DFT results

compound & symmetry & case & theory & remark & theoretical band gap E$_g$ [eV] & observed \\
\hline
WO3 & Pm-3m & - & LDA & - & 0.54 & WO3 (P21/c): band gap 2.7 eV \\
Cd2ZnSeTe2 & Imm2 & +2% biaxial strain in the (100) plane & HSE06@PBE & - & 1.05 & - \\
Al$_2$NP & Pmn2$_1$ & - & HSE03 & - & 0.80 & - \\
Mn2InP3 & P-6m2 & at 9 GPa & LDA & - & 0.00 & - \\
ordered W$_{0.25}$Mo$_{0.75}$N & P-6m2 & under uniaxial strain of +3% in the [1-100] direction & r2SCAN+rVV10 & - & 0.00 & - \\
HgZn$_2$S$_2$Se & Imm2 & - & HSE06@PBE & - & 1.54 & - \\
MgZn5Se6 & P3m1 & - & HSE06@PBE & - & 2.64 & - \\
ordered AlTe$_{0.25}$Se$_{0.25}$S$_{0.5}$ & P3m1 & +1% isotropic strain within the (0001) plane & HSE06 & - & 1.20 & - \\
Si$_2$GeN$_4$ & P1 & under uniaxial strain of +1% in the [010] direction & LDA & - & 3.76 & - \\
Sn2HfZrO6 & P4/mmm & - & LAK & - & 2.33 & - \\
Cs$_2$RbBiF$_6$ & Fm-3m & - & HSE06@PBE & - & 6.12 & - \\
TaSiC$_2$ & P3m1 & +1% isotropic strain within the (10-10) plane & PBE & - & 0.00 & - \\
Sc$_2$Ge$_2$Se$_5$ & P-3m1 & - & LDA & - & 0.63 & - \\
wurtzite InN & P63mc & +3% biaxial strain in the (0001) plane & PBE0 & doubtful: the step to a band edge, which was taken from another method's bands, may not hold here & 1.15 & unstrained InN (P63mc): band gap 0.7 eV (300 K, direct) \\
rock-salt RbH & Fm-3m & - & GW (G₀W₀@PBE) & - & 5.22 & band gap 4.91 eV (powder, optical transmission) \\
InVAs$_2$Cl$_2$ & Amm2 & - & PBE+D3(BJ) & - & 0.00 & - \\
scandium orthoaluminate & R-3 & pressure: 4.5 GPa & PBEsol & - & 4.52 & - \\
SnSSe & P2/m & - & B3LYP & - & 1.85 & SnSSe (alloy, P-3m1): band gap 1.59 eV (nanostructure, diffuse reflectance) \\
HfZr$_2$SiO$_8$ & I-4 & pressure: 5 GPa & HSE06@PBE & - & 6.18 & - \\
manganese(II) telluride & P6$_3$/mmc & (11-20) biaxial strain, ε$_∥$ = +1.5%, ε$_⊥$ = 0 & LDA & - & 0.00 & MnTe (P63/mmc): band gap 1.3 eV (roughly, an indirect gap, at liquid-helium temperature, on a bulk sample) \\
MgZn$_5$O$_6$ & P-4m2 & under uniaxial strain of +1.5% in the [100] direction & PBE0@PBE & - & 3.37 & - \\
L10 NiCu & P4/mmm & - & PW91 & - & 0.00 & - \\
copper aluminum telluride & I-42d & - & GLLB-SC & - & 2.45 & band gap 2.06 eV \\
Ge$_2$SiN$_4$ & P2$_1$/m & (001) biaxial strain, ε$_∥$ = +1.5%, ε$_⊥$ = 0 & PBE0@PBE & - & 4.80 & - \\
Co2SiGe & P4/mmm & -1% uniaxial strain along [110] & LDA & - & 0.00 & - \\
aluminium antimonide & F-43m & - & GW (G₀W₀@PBE) & - & 1.70 & band gap 1.6 eV \\
zinc blende Si$_{0.5}$Ge$_{0.5}$ & - & strained +5.4% in shear between [110] and [001] & GW (G₀W₀@PBE) & - & 0.64 & Si0.5Ge0.5 (alloy, amorphous): optical gap 1.45 eV (film, hydrogenated a-Si,Ge:H, about 50 at.% Ge, glow discharge, Tauc plot) \\
titanium oxydifluoride & P4/mmm & pressure: 1.5 GPa & GW (G₀W₀@LDA) & doubtful: the step to a band edge, which was taken from another method's bands, may not hold here & 4.20 & TiOF2 (cubic, Pm-3m) at ambient pressure: band gap 2.97 eV (powder, UV-Vis diffuse reflectance) \\
SnSb2S2Te2 & - & sheet, +4% biaxial strain in its plane & HSE06@PBE & - & 0.39 & - \\
Sc$_2$InN$_3$ & Immm & under uniaxial strain of -3.6% in the [100] direction, other dimensions fixed & PBE & - & 0.97 & - \\
Hf2ZrTiO8 & Cm & +3% uniaxial strain along [001], other dimensions held & PBEsol & - & 2.78 & - \\
MoWRu4Co2 & P-6m2 & +1% biaxial strain in the (0001) plane & PBE & - & 0.00 & - \\